Computed values

At the DD-RSH-CAM level, CsRbV2N4 (space group F-43m, #216) (+2% uniaxial deformation along [110], cell otherwise fixed) shows a computed minimum direct band gap of 1.327 eV.
At the DFT (LDA) level, BaHfV2O8 (space group P-3m1, #164) shows a m_e* of 1.06 mₑ.
At the DFT (r2SCAN) level, Cs2KRbTe2 (space group P-4m2, #115) shows a total (electronic + ionic) dielectric constant of 6.1.
According to DFT (r2SCAN), AgBi2PO6 (space group P2/m) (remark: doubtful) has a directionally averaged hole effective mass (harmonic mean) of 1.609 mₑ.
According to DFT (LDA), SrAlSiO4F (space group C2/c, #15) (remark: doubtful: it includes the strain energy of another functional's geometry) has a ΔH_f of -3.44 eV/atom.
At the r2SCAN+D3(BJ) level, Ga2Al2Te5Se (space group Cm, #8) shows a V/N of 28.1 Å3/atom.
At the DFT (PBEsol) level, SrPb2Bi (space group P4/mmm, #123) ((110) plane strained biaxially by -1.6%) shows a relative change in the (110) interplanar spacing of 1.477 %.
At the r2SCAN-L level, Ga2AlP2As (space group I-4m2, #119) shows a V/N of 21.1 Å3/atom.
According to DFT (r2SCAN), Ca5MgSe6 (space group Cm, #8) (remark: doubtful) has a directionally averaged hole effective mass (harmonic mean) of 6.216 mₑ.
At the DFT (r2SCAN) level, PbSnSSe (space group R3m, #160) (remark: without LO-TO splitting) shows a highest optical phonon frequency at Γ of 185 cm^-1.
According to hybrid DFT (HSE06), TaZn2Sb (space group I-4m2, #119) has a DOS within ~0.2 eV of E_F of 0.105 states/eV per atom.
According to DFT (r2SCAN), Cs2AgBr (space group P4/mmm, #123) has a ΔH_f of -1.00 eV/atom.
At the hybrid DFT (HSE06) level, gallium oxide (space group Pnma, #62) (remark: doubtful: the cells may differ in a second way, such as a distortion that only some of them made, so their differences needn't come from the stated change) shows a computed band gap E_g of 3.36 eV. Experimentally, Ga2O3 (C2/m) has a band gap of 4.9 eV (direct).
According to DFT (r2SCAN), diamond (carbon) has a V/N of 5.7 Å3/atom. Measurements on C (Fd-3m) find a volume of 5.67 Å³/atom (303 K, diffraction).
According to hybrid DFT (HSE06), Pt2Cu5Ag (space group I4/mmm, #139) has a V/N of 13.5 Å3/atom.
According to PET-OMat-S+D3(BJ) (machine-learned potential), Cu2MnTiS2Se2 (space group Fmm2, #42) (remark: not the ground state) has a G_VRH of 14.44 GPa, an aggregate Young's modulus Y (VRH) of 40.74 GPa, a ν_VRH of 0.411, a polycrystalline longitudinal sound velocity of 4.526 km/s, a polycrystalline transverse sound velocity of 1.760 km/s and an elastic-constant Debye temperature T_D of 218.4 K.
At the GW (G0W0@PBEsol) level, RbSe (space group Immm, #71) (at the lattice parameters of KSe) shows a computed band gap E_g of 3.04 eV.
At the DFT (PBEsol) level, RbSrH2F (space group P4/mmm) shows a bulk modulus of 27 GPa.
According to DFT (r2SCAN), lanthanum yttrium oxide (space group P-3m1, #164) (pressure: 5 GPa) has a volumetric strain of -3.535 %.
According to PBE0, MgZn3O4 (space group P3m1, #156) (uniaxial [0001] strain of +0.75%) has a computed band gap E_g of 3.60 eV. When Mg0.25Zn0.75O (alloy, wurtzite, P63mc) is measured, the band gap is 3.8 eV (film, 300 K, optical absorption).
At the SevenNet-0 (machine-learned potential) level, Ba3OS2 (space group P-3m1) shows a ΔH_f of -2.21 eV/atom.
According to hybrid DFT (HSE06), V6IrAl (space group Pm-3) has a ν_VRH of 0.323, a polycrystalline longitudinal sound velocity of 6.523 km/s, a polycrystalline transverse sound velocity of 3.335 km/s and an elastic-constant Debye temperature T_D of 469.8 K.
According to hybrid DFT (HSE06), SrIrCuZn (space group R3m, #160) (uniaxial [1-100] strain of -1.5%) (remark: without LO-TO splitting) has a highest optical phonon frequency at Γ of 241 cm^-1.
At the TM level, Ga2AlIn2N5 (space group R3m, #160) shows a m_e* of 0.08 mₑ.
At the DFT (r2SCAN) level, CdZn5O6 (space group P3m1, #156) (remark: without LO-TO splitting) shows a highest optical phonon frequency at Γ of 579 cm^-1.
At the DFT (r2SCAN) level, CaSc2PdPt (space group Cmcm) shows a density of 6.349 g/cm³, a mean nearest-neighbor separation of 2.817 angstrom, a length of lattice vector a of 6.240 angstrom, a lattice parameter b of 11.58 angstrom, a unit-cell parameter c of 6.247 angstrom and a ⟨d_NN⟩ (Sc site, 8-fold coordination) of 2.913 angstrom.
According to PET-OMat-S+D3(BJ) (machine-learned potential), Hg3Ga3Te2SeI3 (space group P31m) has a V/N of 31.7 Å3/atom.
At the DFT (r2SCAN) level, LaYTl2S4 (space group P2/m, #10) shows a computed band gap E_g of 1.94 eV.
At the WC level, ScZr3 (space group P4/mmm) (on the lattice of YZr3) shows a DOS within ~0.2 eV of E_F of 1.595 states/eV per atom and an average Fermi velocity of 2.116 10⁵ m/s.
According to BEEF-vdW, CsCaAs (space group P4/nmm) (remark: doubtful) has a directionally averaged hole effective mass (harmonic mean) of 1.410 mₑ.
At the r2SCAN+rVV10 level, Sn2Ge3 (space group Imm2, #44) shows a ΔH_f of 0.06 eV/atom.
At the DFT (PBEsol) level, HfSeH2 (space group R3m, #160) (remark: doubtful: the gap is so narrow that the bands may be inverted) shows a m_e* of 0.29 mₑ.